Computed values

Calculations on BaCuCoAs2 [F222] with LDA yield a volume of 19.2 Å³ per atom.

Calculations on cubic TiCaO3 (biaxially strained by +1% in the (001) plane) with rigid-ion Morse (force field) yield a volume of 11.5 Å³ per atom. In experiments on unstrained TiCaO3 (Pnma), the volume is 11.18 Å³/atom (298 K, diffraction).

Calculations on WIr [P4/mmm] with PBE yield a volume of 15.2 Å³ per atom. When WIr (Pmma) is measured, the volume is 14.78 Å³/atom (diffraction).

Calculations on BiTaO4 [Pmn21] with SevenNet-l3i5 (machine-learned potential) yield a volume of 14.6 Å³ per atom. In the lab, BiTaO4 (Pnna) shows a volume of 13.72 Å³/atom (diffraction).

With PET-OMat-S (machine-learned potential), we obtain for thortveitite-type Mg2As2O7 [No. 12] a volume of 12.3 Å³ per atom. As measured, Mg2As2O7 (C2/m) has a volume of 11.77 Å³/atom (diffraction).

Calculations on 4H-ZnS (biaxially strained by +0.5% in the (0001) plane) with PBE yield a volume of 20.7 Å³ per atom. As measured, unstrained ZnS (4-layer polytype, P63mc) has a volume of 19.81 Å³/atom (diffraction).

With optB88-vdW, we obtain for MoW3S6Se2 [No. 156] (-1.5% uniaxial strain parallel to [11-20]) a volume of 18.9 Å³ per atom.

With PBEsol, we obtain for CeBrCl2 [No. 6] a volume of 26.4 Å³ per atom.

Calculations on cadmium mercury selenide (CdHgSe2) [No. 156] with PET-MAD-S 1.6 (machine-learned potential) yield a volume of 29.3 Å³ per atom.

Calculations on NiSc intermetallic [No. 221] (biaxially strained by -1.5% in the (001) plane) with r²SCAN yield a volume of 15.4 Å³ per atom. Experiment gives unstrained NiSc (Pm-3m) a volume of 15.94 Å³/atom (diffraction).

With PBEsol, we obtain for Li5In4 [P-3m1] (+1.6% uniaxial strain along [11-20]) a volume of 18.9 Å³ per atom.

With PBE, we obtain for In3NPAs [Imm2] a volume of 23.7 Å³ per atom.

Calculations on MgAg2In intermetallic [No. 225] with CHGNet 0.3.0 (machine-learned potential) yield a volume of 19.4 Å³ per atom.

Calculations on Zn2Cd4S3Se3 [No. 156] (biaxially strained by -0.75% in the (0001) plane) with PBE yield a volume of 25.6 Å³ per atom.

With PBE, we obtain for cubic BAs a volume of 14.0 Å³ per atom. In the lab, it shows a volume of 13.63 Å³/atom (diffraction).

Calculations on ZnMn6GeC2 [No. 123] with PET-OMat-S (machine-learned potential) yield a volume of 11.1 Å³ per atom.